{"formula": "CdZn2BeSe4", "sg": "P-42m", "xc": "r2SCAN", "mean electron effective mass [electron masses]": 0.15}
{"formula": "TiWN", "sg": "C2/m", "xc": "r2SCAN", "density of states within about 0.2 eV of the Fermi level [states/eV per atom]": 0.590, "Drude plasma energy (mean over directions) [eV]": 2.979, "resistivity times mean free path, ρλ (mean over directions) [10⁻¹⁶ Ω m²]": 16.61}
{"formula": "ordered Mg0.25Zn0.75S0.25Se0.75", "sg": "P3m1", "xc": "optB88-vdW", "computed band gap [eV]": 1.4}
{"formula": "ordered Ag2AuTa0.5Nb0.5Se3.5S0.5", "sg": "Pm", "xc": "r2SCAN", "density [g/cm³]": 6.025, "mean distance to the nearest neighbour [Å]": 2.496, "lattice constant a [Å]": 5.994, "lattice constant b [Å]": 8.741, "lattice constant c [Å]": 8.860, "β of the conventional cell [°]": 90.94}
{"formula": "ZnKNaS2", "sg": "P3m1", "xc": "HSE06", "computed band gap [eV]": 1.3}
{"formula": "CdSnAs2 (cadmium tin diarsenide)", "sg": "P-4m2", "xc": "LDA", "computed band gap [eV]": 0.0, "measured": "CdSnAs2 (chalcopyrite, I-42d): band gap 0.26 eV (0 K)"}
{"formula": "InPO4 (indium orthophosphate)", "sg": "I41/amd", "xc": "HSE03", "computed band gap [eV]": 4.9, "measured": "InPO4 (orthorhombic, Cmcm): band gap 4.5 eV"}
{"formula": "CaS2O6", "sg": "R3", "xc": "SevenNet-0+D3(BJ) (machine-learned potential)", "shear modulus (Hill average) [GPa]": 8.64, "Young's modulus (Hill average) [GPa]": 21.78, "elastic constant C11 [GPa]": 33.16, "elastic constant C12 [GPa]": 15.44, "elastic constant C13 [GPa]": 1.81, "elastic constant C33 [GPa]": 33.52}
{"formula": "Ti4RhPd", "sg": "P4/mmm", "case": "-3% biaxial strain in the (001) plane", "xc": "r2SCAN", "lowest optical phonon at the zone centre (negative if imaginary) [cm⁻¹]": 93.84}
{"formula": "In2ScSbTe6", "sg": "Pm", "xc": "r2SCAN+rVV10", "volume [Å³ per atom]": 34}
{"formula": "Cd2SeTe", "sg": "Pmm2", "xc": "r2SCAN", "lowest optical phonon at the zone centre (negative if imaginary) [cm⁻¹]": 26.84, "mean lattice thermal conductivity at 300 K [W/(m K)]": 3.688, "mean lattice thermal conductivity at 300 K with a single isotope of each element [W/(m K)]": 3.734}
{"formula": "Zr2VSe2S4", "sg": "C2/m", "xc": "PBEsol+DMFT", "largest lasting moment of a d shell in the paramagnet [μB]": 1.118, "largest instantaneous moment of a d shell [μB]": 1.949, "mass enhancement of the quasiparticles": 1.964}
{"formula": "ordered Si0.5Ge0.5", "sg": "Pmma", "xc": "HSE06", "computed smallest direct gap [eV]": 1.192}
{"formula": "NH4At", "sg": "Imm2", "case": "-2% biaxial strain in the (001) plane", "xc": "N12", "volume [Å³ per atom]": 18}
{"formula": "TlCsO2", "sg": "R-3m", "case": "-1.5% biaxial strain in the (0001) plane", "xc": "r2SCAN+D3(BJ)-ATM", "lowest optical phonon at the zone centre (negative if imaginary) [cm⁻¹]": 53.20, "mean electronic relative permittivity": 5.016, "long-wavelength refractive index (mean over directions)": 2.240}
{"formula": "KNbO3 (potassium metaniobate)", "sg": "Amm2", "case": "-1.2% biaxial strain in the (001) plane", "xc": "PBEsol", "volume [Å³ per atom]": 13, "measured": "unstrained KNbO3 (Amm2): volume 12.94 Å³/atom (diffraction)"}
{"formula": "Sc2AlTl", "sg": "Fm-3m", "xc": "LDA", "elastic constant C44 [GPa]": 65.19, "Poisson's ratio (Hill average)": 0.383}
{"formula": "hexagonal-diamond germanium", "xc": "GFN1-xTB (tight binding)", "volume [Å³ per atom]": 24, "measured": "Ge (Fd-3m): volume 22.64 Å³/atom (298 K, diffraction)"}
{"formula": "ZnTaHf", "sg": "Ima2", "xc": "PBEsol", "lowest optical phonon at the zone centre (negative if imaginary) [cm⁻¹]": 69.26, "electron-phonon coupling constant λ": 0.391, "electrons' mean free path at 300 K [nm]": 3.874}
{"formula": "PtNiF6", "sg": "R-3", "case": "+1.5% biaxial strain in the (10-10) plane, other dimensions held", "xc": "HSE06", "lowest optical phonon at the zone centre (negative if imaginary) [cm⁻¹]": 122.3}
{"formula": "SnZnNa2Cl6", "sg": "R3", "case": "on the lattice of Na2CdSnCl6", "xc": "PBEsol", "lowest optical phonon at the zone centre (negative if imaginary) [cm⁻¹]": 49.89}
{"formula": "Pt3TeSSe4", "sg": "P3m1", "xc": "rVV10", "elastic constant C33 [GPa]": 42.33, "elastic constant C44 [GPa]": 25.71, "Poisson's ratio (Hill average)": 0.268}
{"formula": "AuAgCs3Cl2Br3", "sg": "I4mm", "xc": "r2SCAN+D4", "mean electronic relative permittivity": 3.100, "long-wavelength refractive index (mean over directions)": 1.761}
{"formula": "alpha-quartz silicon(IV) oxide", "sg": "P3221", "case": "+1.5% uniaxial strain along [0001], other dimensions held", "xc": "PBEsol", "energy relative to the unstrained cell [meV/atom]": 0.826, "uniaxial stress, positive in tension [GPa]": 1.368}
{"formula": "SnIn3Ag4Sb4", "sg": "Pm", "xc": "PET-OMAD-S (machine-learned potential)", "formation energy [eV per atom]": 0.0}
{"formula": "bixbyite yttrium sesquioxide", "xc": "PBEsol", "volume [Å³ per atom]": 15, "measured": "volume 14.90 Å³/atom (295 K, diffraction)"}
{"formula": "PbTi2Zr2As", "sg": "I4mm", "xc": "HSE06", "computed band gap [eV]": 0.0}
{"formula": "MgHf2C", "sg": "R-3m", "xc": "PET-OMAD-S (machine-learned potential)", "bulk modulus [GPa]": 91}
{"formula": "ordered AlP0.2As0.8", "sg": "R3m", "xc": "PET-OMAD-S+D3(BJ) (machine-learned potential)", "remark": "without LO-TO splitting", "highest zone-center phonon frequency [cm⁻¹]": 447}
{"formula": "Ga6AuLa", "sg": "P4/mmm", "xc": "r2SCAN+rVV10", "density of states within about 0.2 eV of the Fermi level [states/eV per atom]": 0.252}
{"formula": "NaKTe", "sg": "P-62m", "xc": "HSE06", "formation energy [eV per atom]": -1.1}
{"formula": "V2W4CN5", "sg": "P3m1", "xc": "rev-vdW-DF2", "density of states within about 0.4 eV of the Fermi level [states/eV per atom]": 0.533}